According to r2SCAN+rVV10, dolerophanite (copper oxysulfate) has a largest site-resolved magnetic moment of 0.65 Bohr magnetons, a magnetic polarization J of 0.00 T and an E(lowest non-FM order) − E(FM) of -11 meV per magnetic atom. In the lab, Cu2O(SO4) (C2/m) shows an ordered moment of 0.86 μB (monoclinic dolerophanite, for Cu, 1.5 K, neutron powder diffraction). In the lab, CuS0.5O2.5 (alloy, C2/m) shows a saturation moment per atom of 0.0575 μB (along b, 1.5 K, neutron diffraction).
At the r2SCAN meta-GGA level, RbBa2Nb3O10 in Cm shows a V/N of 15.0 Å³/atom.
At the DFT (PBE) level, TmNi4In in F-43m shows a compression modulus of 138 GPa.
According to r2SCAN meta-GGA, divanadium nitride (V₂N) in Pnma, no. 62 has a net magnetic moment μ of 0.00 μ_B/atom.
According to PBEsol+U+V (U and V by linear response), spinel manganese ferrite in Fd3̄m, no. 227 (element: Mn) has a largest magnetic moment on any atom calculated with PBEsol+U+V of 3.99 Bohr magnetons.
At the HSE06 hybrid DFT level, Al₂(BO₃)F₃ in R32, no. 155 shows a formation energy from the elements of -2.94 eV atom⁻¹.
At the a study of an altermagnet's splitting in HSE06 (with r2SCAN's k-mesh correction) level, MnTcO₃ (manganese technetium oxide) in R3c, no. 161 (remark: from a coarse k-mesh) shows an average altermagnetic splitting ⟨ΔE⟩ from HSE06 of 0.050 eV.
According to r2SCAN+U, LiCoTiBr₆ (lithium cobalt titanium bromide) in C2, no. 5 has a V/N of 27.0 Å³/atom.
According to r2SCAN meta-GGA, Sr₃La₂Ge₃ (strontium lanthanum germanide) in P6₃/mcm, no. 193 has a formation energy from the elements of -0.72 eV atom⁻¹.
According to DFT (PBE), Ca₅(BO₃)₃F in Cm, no. 8 has a net magnetic moment μ of 0.00 μ_B/atom.
At the HSE06+D3 level, hafnium triselenide (HfSe₃) in P2₁/m, no. 11 shows a V/N of 22.2 Å³/atom.
At the r2SCAN meta-GGA level, LuWN₃ (lutetium tungsten nitride) in Pna2₁, no. 33 shows a V/N of 11.7 Å³/atom.
At the r2SCAN+U level, Al₄V₂O₁₁ (aluminum vanadium oxide) in P321, no. 150 shows a theoretical density of 3.38 g cm⁻³ and an E_hull (compound itself excluded from the hull) of 94 meV/atom.
According to r2SCAN+U, Zn3FeScO6 in R3m has a net magnetic moment μ of 0.00 μ_B/atom.
At the r2SCAN meta-GGA level, the Y-Co-Al compound Y₂Co₃Al in R3̄m, no. 166 shows a V/N of 16.8 Å³/atom.
At the DFT (PBE) level, SrMgSnS₄ (strontium magnesium tin sulfide) in I4̄, no. 82 shows a formation energy from the elements of -1.17 eV atom⁻¹.
According to r2SCAN meta-GGA, Be₃Sc₂O₃(BO₃)₂ in P3, no. 143 has a theoretical density of 3.20 g cm⁻³, an E_hull (compound itself excluded from the hull) of 128 meV/atom and a cohesive energy E_c of 6.62 eV atom⁻¹.
At the r2SCAN meta-GGA level, KCoN in P42/mmc shows a net magnetic moment μ of 0.00 μ_B/atom.
At the r2SCAN+U level, Sr₂TaVO₆ (strontium tantalum vanadium oxide) in P4/mbm, no. 127 shows a formation energy from the elements of -3.23 eV atom⁻¹.
According to r2SCAN meta-GGA, LiYb2ZnSn2 in P-6m2 has a largest site-resolved magnetic moment of 0.24 Bohr magnetons, a magnetic polarization J of 0.00 T, an absolute spin polarisation at the Fermi level of 0.0 % and an E(lowest non-FM order) − E(FM) of -1.1 meV per magnetic atom.
According to r2SCAN meta-GGA, Ni3Zr4S8 in P3m1 has a G-modulus of 52 GPa and a Young's modulus (Y) of 131 GPa.
According to DFT (PBE), sodium tetrafluoroborate (NaBF₄) in I4̄, no. 82 has a V/N of 22.3 Å³/atom. When NaBF4 (Cmcm) is measured, the volume is 12.11 Å³/atom (diffraction).
According to r2SCAN+rVV10, Tl₂TeCl₆ in Fd3̄m, no. 227 has a V/N of 84.2 Å³/atom. In experiments on Tl2TeCl6 (Fm-3m), the volume is 28.68 Å³/atom (diffraction).
According to r2SCAN meta-GGA, GaO in P21/m has a theoretical density of 5.86 g cm⁻³, a cohesive energy E_c of 4.44 eV atom⁻¹ and a DOS(E_F) of 0.05 per eV per atom.